Calculated properties

According to HSE06 hybrid DFT, N substituting for O (site 1 of 3) in SiO2 in Pnnm (3.12% N) has a lattice parameter along the a axis of 5.054 Å, a cell length b of 8.898 Å, a cell length c of 8.680 Å, a mean dopant–neighbour distance over the 2 closest atoms of 1.705 Å and an atomic volume change ΔΩ/Ω0 of 0.555 %.

At the r2SCAN meta-GGA level, GaAl5 in P-3m1 shows a lattice parameter along the a axis of 2.831 Å and a cell length c of 13.87 Å.

According to r2SCAN meta-GGA, P replacing O (site 1 of 3) in BaGaTaO5 in C2/c (site fraction 1/20) has a lattice parameter along the a axis of 7.140 Å, a cell length b of 9.429 Å, a cell length c of 7.801 Å, a mean dopant–neighbour distance over the 2 closest atoms of 2.546 Å and an atomic volume change ΔΩ/Ω0 of 2.341 %.

At the r2SCAN meta-GGA level, Mn replacing Cu in Cu3Sn in P6_3/mmc (dopant: Mn, 16.7%) shows a lattice parameter along the a axis of 5.595 Å, a cell length c of 4.304 Å, a mean dopant–neighbour distance over the 12 closest atoms of 2.738 Å and an atomic volume change ΔΩ/Ω0 of 3.619 %.

At the r2SCAN meta-GGA level, Al replacing Ni in MgY2Ni in P4/mmm (dopant: Al, 12.5%) shows a lattice parameter along the a axis of 3.485 Å, a cell length c of 7.813 Å, a mean dopant–neighbour distance over the 8 closest atoms of 3.048 Å and an atomic volume change ΔΩ/Ω0 of 0.917 %.

According to r2SCAN meta-GGA, TaW4Ge2Si8 in I4/mmm has a lattice parameter along the a axis of 3.240 Å and a cell length c of 39.79 Å.

According to r2SCAN meta-GGA, AuGa in Pnma has a lattice parameter along the a axis of 6.087 Å, a cell length b of 3.665 Å and a cell length c of 6.362 Å. In the lab, it shows a = 6.267, b = 3.421, c = 6.397 Å (diffraction, on the paper's own axes).

According to r2SCAN meta-GGA, SrMn2Sb2 in P-3m1 has a lattice parameter along the a axis of 4.587 Å and a cell length c of 7.754 Å. When it is measured, a = 4.589, c = 7.753 Å (trigonal CaAl2Si2-type, 300 K, hexagonal setting, powder XRD).

At the HSE06 hybrid DFT level, Pt replacing Si in sinoite (Si2N2O) (site fraction 1/16) shows a lattice parameter along the a axis of 8.938 Å, a cell length b of 5.519 Å, a cell length c of 4.871 Å, a mean dopant–neighbour distance over the 4 closest atoms of 1.975 Å and an atomic volume change ΔΩ/Ω0 of 0.881 %.

According to r²SCAN+D3(BJ), Cl replacing Te (site 3 of 4) in Mo3VS4Te4 in Pm (site fraction 1/8) has a lattice parameter along the a axis of 5.776 Å, a cell length b of 3.326 Å, a cell length c of 13.00 Å, a mean dopant–neighbour distance over the 3 closest atoms of 2.471 Å and an atomic volume change ΔΩ/Ω0 of -2.522 %.

According to r2SCAN meta-GGA, Ru2Co3Cu5 in P-6m2 has a lattice parameter along the a axis of 2.578 Å and a cell length c of 20.55 Å.

According to r2SCAN meta-GGA, Fe4CoPt3 in C2/m has a lattice parameter along the a axis of 5.488 Å, a cell length b of 5.489 Å and a cell length c of 7.615 Å.